Computed values

In the lab, unstrained BAs (cubic (zinc blende), F-43m) shows a band gap of 1.82 eV (single crystal, 300 K, UV-visible absorption). GW (G0W0 from PBE) predicts that cubic BAs in F-43m (+2.4% uniaxial strain along [111]) has a calculated energy band gap of 1.70 eV.
Experimentally, unstrained InP (F-43m) has a band gap of 1.41 eV. GW (G0W0 from PBE) predicts that zinc-blende indium(III) phosphide (+2% biaxial strain parallel to (111), zero out-of-plane strain) has a calculated energy band gap of 0.94 eV.
PBEsol predicts that TiWAl2 in P4/mmm (on the lattice of TiCuAl2) has a calculated energy band gap of 0.00 eV.
Experimentally, unstrained ZnO (wurtzite, P63mc) has a band gap of 3.37 eV. GW (G0W0 from PBE) predicts that wurtzite zinc(II) oxide (under uniaxial strain of +0.75% in the [0001] direction) has a calculated energy band gap of 1.83 eV.
Experimentally, unstrained BaF2 (cubic fluorite, Fm-3m) has a band gap of 11.0 eV. B3LYP predicts that cubic BaF2 in Fm-3m (+2.4% uniaxial strain along [001], other dimensions held) has a calculated energy band gap of 8.96 eV.
When unstrained AlF3 (R-3c) is measured, the band gap is 11.0 eV (approximate value). HSE06@PBE predicts that rhombohedral aluminum trifluoride (lattice parameters set to GaF3 values) has a calculated energy band gap of 9.77 eV.
Experimentally, unstrained Li (bcc, Im-3m) has a band gap of 0 eV (a metal, no gap). optB88-vdW gives bcc metallic lithium (under biaxial strain of -1.5% in the (001) plane) a calculated energy band gap of 0.00 eV.
GW (G0W0 from PBE) gives boron antimonide (BSb) in F-43m, No. 216 a calculated energy band gap of 1.13 eV.
In experiments on BaS3 (P-421m), the band gap is 2.51 eV (nanostructure, diffuse reflectance). GW (G0W0 from PBE) gives BaS3 in P-421m a calculated energy band gap of 2.60 eV.
Experimentally, unstrained CoAl (Pm-3m) has a band gap of 0 eV (metallic, no gap). PBEsol gives B2 cobalt aluminide (under biaxial strain of +2.25% in the (111) plane) a calculated energy band gap of 0.00 eV.
As measured, unstrained SiO2 (phase not stated) has a band gap of 9.0 eV (indirect). GW (G0W0 from PBE) gives β-cristobalite silicon dioxide in I-42d, No. 122 (under biaxial strain of +3% in the (001) plane) a calculated energy band gap of 8.84 eV.
HSE06 gives YScP2O8 in I-4m2, No. 119 a calculated energy band gap of 6.43 eV.
Measurements on CuPd (Pm-3m) find a band gap of 0 eV (metallic, no gap). optB88-vdW predicts that B2 CuPd in Pm-3m has a calculated energy band gap of 0.00 eV.
MS2 gives CdHgSe2 in P-4m2, No. 115 (remark: doubtful: so small a gap may close between the k-points) a calculated energy band gap of 0.05 eV.
r2SCANh gives CdZnTe2 in P3m1 a calculated energy band gap of 1.85 eV.
revTPSS gives Cd2SSe in P-4m2, No. 115 (under biaxial strain of -0.8% in the (001) plane) a calculated energy band gap of 0.90 eV.